Calculated properties

## W₃Mo₅N₈ (space group P6̄m2), +1.5% uniaxial strain along [0001], other dimensions held
r2SCAN results
density of electronic states g(E) within roughly 0.4 eV on either side of the Fermi level: 0.372 states/eV per atom
strain-induced change in total energy: 5.145 meV atom⁻¹
uniaxial stress σ (positive in tension): 10.98 GPa

## Ru₃NiSi₈ (space group R3̄m)
PET-OMat-S (machine-learned potential) results
average volume per atom: 15 Å³ per atom

## WO₃ (tungstic oxide) (space group P4/nmm)
MACE-MPA-0 (machine-learned potential) results
average volume per atom: 14 Å³ per atom
experiment: volume = 13.83 Å³/atom (diffraction)

## CdHgAsI (space group R3m), +2.25% biaxial strain in the (11-20) plane
PBEsol results
average volume per atom: 34 Å³ per atom

## BaSrNb₂O₆ (space group P4/mmm)
SevenNet-l3i5 (machine-learned potential) results
GH: 72.93 GPa
Hill-averaged Young's modulus: 191.3 GPa
elastic constant C11: 262.0 GPa
elastic constant C12: 150.5 GPa
elastic constant C13: 93.85 GPa
elastic constant C33: 319.6 GPa

## Pd₃HgCd₃Sn (space group Pm), +1% biaxial strain in the (100) plane
PBE results
remark: doubtful
strain-induced change in total energy: 1.438 meV atom⁻¹

## β-SnSe (space group Cmcm), -2% biaxial strain in the (010) plane
rev-vdW-DF2 results
strain-induced change in total energy: 8.578 meV atom⁻¹
mean in-plane stress (negative in compression): -2.457 GPa

## TaWCo₄ (space group P6̄m2)
r2SCAN results
lattice constant a: 4.673 Å
length of lattice vector c: 7.637 Å
volumetric mass density: 13.81 g/cm3
⟨dNN⟩: 2.455 Å

## Ga₃AlP₄ (space group Amm2), +0.75% biaxial strain in the (001) plane
GW (G0W0@PBE) results
theoretical minimum direct band gap: 2.053 eV

## Cu₄Co₃Ni (space group P4/mmm)
MACE-MPA-0 (machine-learned potential) results
average volume per atom: 11 Å³ per atom

## half-Heusler CdCuSb
HSEsol results
theoretical electronic band gap: 0.0 eV

## AuIn (space group P4/mmm), +1% uniaxial strain along [001]
PBE results
mean ε_trans: -0.285 %

## Sr₂RuNbO₆ (space group P4/mmm), -2% uniaxial strain along [110]
PW91 results
theoretical electronic band gap: 0.0 eV

## AgCd₂GaS₄ (space group Pmn2₁)
PBEsol results
average volume per atom: 23 Å³ per atom
experiment: volume = 23.30 Å³/atom (293 K, diffraction)

## GeBi₂Se₂Te₂, 2D sheet
LDA results
theoretical electronic band gap: 0.2 eV

## Cu₆Sb₃As (space group R3̄m)
PBEsol results
average volume per atom: 20 Å³ per atom